Computed values

Compound & Symmetry & Functional & Result & measured \\
\hline
monoclinic C$_{15}$H$_{10}$CsNO$_{4}$ & P2$_{1}$, #4 & r²SCAN+rVV10 shifted to the HSE06 gap & refractive index at 589 nm (along b) 1.62; refractive index at 589 nm (at 16° from a) 2.13; refractive index at 589 nm (at 12° from c) 2.16 & - \\
rhombohedral YTm$_{3}$Li$_{4}$Se$_{8}$ & R$\bar{3}$m, #166 & r²SCAN shifted to the HSE06 gap & refractive index at 589 nm (across c) 2.67; refractive index at 589 nm (along c) 2.52 & - \\
KCeCl5 & C2/c & r²SCAN+rVV10 shifted to the HSE06 gap & refractive index at 589 nm (at 12° from c) 1.80; refractive index at 589 nm (along b) 1.96; refractive index at 589 nm (at 36° from a) 1.98 & - \\
monoclinic ErSm$_{2}$K$_{3}$Te$_{6}$ & C2/m, #12 & r²SCAN+rVV10 shifted to the HSE06 gap & refractive index at 589 nm (perpendicular to the ab plane) 2.59; refractive index at 589 nm (along b) 2.92; refractive index at 589 nm (along a) 2.92 & - \\
rhombohedral Tl$_{2}$LiRbCl$_{8}$ & R32, #155 & r²SCAN+rVV10 shifted to the HSE06 gap & refractive index at 589 nm (across c) 1.94; refractive index at 589 nm (along c) 1.86 & - \\
monoclinic Re$_{2}$Ac$_{3}$O$_{10}$ & C2/m, #12 & r²SCAN shifted to the HSE06 gap & refractive index at 589 nm (nearly perpendicular to the ab plane) 2.29; refractive index at 589 nm (at 8° from b) 2.04; refractive index at 589 nm (at 10° from a) 2.29 & - \\
calcium-ferrite-type CaGa2O4 & Pnma & r²SCAN shifted to the HSE06 gap & refractive index at 589 nm (along a) 1.93; refractive index at 589 nm (along b) 1.96; refractive index at 589 nm (along c) 1.94 & CaGa2O4 (phase not stated): refractive index 1.778 (at 589 nm, greatest principal value), refractive index 1.751 (at 589 nm, least principal value) \\
monoclinic Pb$_{2}$LiIO$_{6}$ & C2/m, #12 & r²SCAN shifted to the HSE06 gap with spin–orbit coupling & refractive index at 589 nm (at 59° from c) 2.31; refractive index at 589 nm (along b) 2.31; refractive index at 589 nm (at 23° from a) 2.32 & - \\
orthorhombic AgAsS$_{3}$ & Pnma, #62 & r²SCAN+rVV10 shifted to the HSE06 gap & refractive index at 589 nm (along a) 2.89; refractive index at 589 nm (along b) 3.10; refractive index at 589 nm (along c) 2.79 & - \\
Cs2PtF6 & P-3m1 & r²SCAN shifted to the HSE06 gap & refractive index at 589 nm (across c) 1.63; refractive index at 589 nm (along c) 1.60 & refractive index 1.568 (powder, at 589 nm, in the basal plane, grain immersion in white light), refractive index 1.542 (powder, at 589 nm, along c, grain immersion in white light) \\
triclinic PdC$_{10}$N$_{2}$H$_{10}$Cl$_{6}$ & P$\bar{1}$, #2 & r²SCAN+rVV10 shifted to the HSE06 gap & refractive index at 589 nm (at 32° from a) 1.62; refractive index at 589 nm (at 33° from c) 1.93; refractive index at 589 nm (at 39° from b) 2.00 & - \\
trigonal SrCsAsBr$_{6}$ & P312, #149 & r²SCAN+rVV10 shifted to the HSE06 gap & refractive index at 589 nm (across c) 2.01; refractive index at 589 nm (along c) 1.99 & - \\